First-principles data

Crystal & Space group & Case & experiment & Method & Remark & Result \\
\hline
Ti$_{8}$C$_{3}$N$_{4}$ & C2/m & - & - & phonons alone in r²SCAN, at 300 K & - & r2SCAN electron mean free path at 300 K 8.6 nm \\
Ti$_{4}$La$_{4}$BaO$_{15}$ & P3c1 & - & - & HSE06, of the electrons alone, at long wavelengths & - & refractive index anisotropy (Δn) 0.149; optical index n 2.208 \\
HfW7 & Im-3m & - & - & r2SCAN & - & bulk modulus B$_{0}$ 287 GPa \\
MgZn2Te3 & Cc & (13-3) surface & - & r2SCAN & - & surface energy per unit area 0.33 J/m^2 \\
GaTi$_{3}$O & Cmcm & (130) slab & - & r2SCAN & - & workfunction 3.96 eV \\
calcite LuBO3 & R-3c & - & - & HSE06 & - & theoretical direct gap E$_{g}$^dir 7.35 eV \\
Ir$_{2}$ScSi$_{2}$ & I4/mmm & - & - & r2SCAN & - & mean atomic volume 15.6 Å³/atom \\
CuAg$_{2}$SbSe$_{4}$ & I-4 & - & - & r²SCAN+rVV10 & - & total magnetic moment per atom 0.00 μB/atom \\
Y3PtAl3Ge2 & P-62m & - & - & phonons alone in r²SCAN, at 300 K & - & r2SCAN electron mean free path at 300 K 3.9 nm \\
SnGe2O6 & C2/c & - & - & PBEsol, harmonic & - & PBEsol frequency of the lowest zone-center optical mode (imaginary given as negative) 58 1/cm; PBEsol maximum zone-center phonon frequency without the nonanalytic term 940 1/cm; PBEsol frequency of the softest cell-doubling mode (negative values denote imaginary modes) 4 1/cm; PBEsol frequency of the most unstable phonon mode (negative, or 0 if no mode is unstable) 0 1/cm; upper edge of the PBEsol phonon spectrum 960 1/cm; PBEsol mean phonon frequency ⟨ω⟩ 393 1/cm \\
InZr & P4/mmm & - & - & r2SCAN & - & r2SCAN electron-phonon resistivity at 300 K in the lowest-resistivity direction 11.89 μΩ-cm; resistivity ratio of the least conductive to the most conductive direction at the r2SCAN level 2.53; phonon-limited resistivity at 77 K from the Ziman formula (r2SCAN) 2.56 μΩ-cm; temperature coefficient of resistivity (TCR) due to electron-phonon scattering at 300 K, calculated with r2SCAN 0.355 % per K; Drude mean free time of electrons at 300 K from the r2SCAN functional 12.9 fs; unscreened plasma frequency ω$_{p}$ from the r²SCAN functional 5.05 eV \\
α-Ga$_{2}$O$_{3}$ & - & - & electronic permittivity = 3.69 (α, corundum) & r²SCANh & - & electronic part of the relative permittivity (ε$_{el}$) 3.83; wavenumber of the lowest optical phonon at the Γ point 162 1/cm; wavenumber of the highest vibrational mode at the Brillouin zone center with TO–LO splitting 721 1/cm \\
VZn$_{2}$N$_{3}$ & Cmc2$_{1}$ & - & - & Boltzmann equation in r²SCAN & - & Wigner coherence term as a fraction of the total lattice thermal conductivity at 300 K (r2SCAN, Boltzmann transport) 0.67 %; lattice thermal conductivity anisotropy ratio κ$_{max}$/κ$_{min}$ at 300 K (BTE, r2SCAN) 1.06; κ$_{lat}$ along the lowest-conductivity axis (T = 300 K, BTE, r²SCAN) 26.98 W/mK; mean fractional phonon linewidth at T = 300 K from r²SCAN Boltzmann transport calculations 1.28 %; directionally averaged lattice contribution to the thermal conductivity at 300 K (DFT, r2SCAN) 27.6 W/mK \\
ordered ZnSe$_{0.25}$S$_{0.75}$ & Pmn2$_{1}$ & - & - & strained cells' stresses (r²SCAN+rVV10) & - & AMSET input longitudinal modulus 122 GPa \\
AlIn$_{2}$N$_{3}$ & Cmc2$_{1}$ & - & - & r²SCAN, Reuss's bound at 300 K & - & B$_{R}$ (300 K, r2SCAN) 157.6 GPa \\
HgSiSb$_{2}$ & I-42d & - & - & r²SCAN+rVV10 & - & thermal-conductivity-weighted median phonon mean free path at 300 K from r2SCAN BTE calculations 27.5 nm; Γ$_{4ph}$/Γ$_{total}$ of heat-carrying phonons at 300 K (r2SCAN, BTE) 28.2 % \\
Sc8C3N & R-3m & - & - & r²SCAN, for the best-conducting or the mean polarisation & above a zero of ε1 at 0.88 eV that is too damped to count & energy of the first plasmon for the polarisation of highest conductivity or averaged over polarisations 12.61 eV \\
ordered PuGa$_{1.5}$Al$_{0.5}$ & P6$_{3}$/mmc & - & - & r2SCAN & - & density 10.28 g/cc; energy relative to competing phases -3 meV atom⁻¹; energy of cohesion 3.63 eV atom⁻¹; DOS at the Fermi level 0.69 per eV per atom \\
ordered MgTe$_{0.25}$S$_{0.75}$ & Pm-3m & - & - & HSE06 & - & total magnetic moment per atom 0.00 μB/atom \\
ZnWO4 & P2/c & - & thermal conductivity = 4.76 W/(m K) (along a, 300 K, steady-state longitudinal heat flow) & Boltzmann equation in r²SCAN & - & Wigner coherence term as a fraction of the total lattice thermal conductivity at 300 K (r2SCAN, Boltzmann transport) 8.38 %; lattice thermal conductivity anisotropy ratio κ$_{max}$/κ$_{min}$ at 300 K (BTE, r2SCAN) 2.49; κ$_{lat}$ along the lowest-conductivity axis (T = 300 K, BTE, r²SCAN) 2.59 W/mK; mean fractional phonon linewidth at T = 300 K from r²SCAN Boltzmann transport calculations 2.50 %; Tr(κ$_{L}$)/3 at 300 K from DFT (r2SCAN) and the Boltzmann transport equation 4.39 W/mK \\
HfThN$_{2}$ & R-3m & - & - & Ziman's formula (on r²SCAN's electron-phonon coupling, with PBEsol's spin-orbit correction) & - & d ln ρ$_{e}$-ph/dT at T = 300 K (r2SCAN, SOC-corrected where applicable) 0.443 % per K \\
Ba3Pb2(BO3)3Cl & C2221 & - & - & r²SCAN, static, by perturbation theory & - & max. static d$_{eff}$ (all polarizations parallel) 1.12 pm/V; static powder d$_{eff}$ 0.82 pm/V \\
In$_{6}$HgTe$_{4}$ & P-1 & - & - & r²SCAN+rVV10 & - & mean atomic volume 30.4 Å³/atom \\
HgAg$_{4}$Ge$_{2}$S$_{7}$ & Cc & - & volume = 22.32 Å³/atom (diffraction) & a learned potential, at 300 K with vibrations, on a structure that the potential relaxed and DFT didn't & - & volume at 300 K from a machine-learned potential including vibrational effects 22.32 Å³/atom \\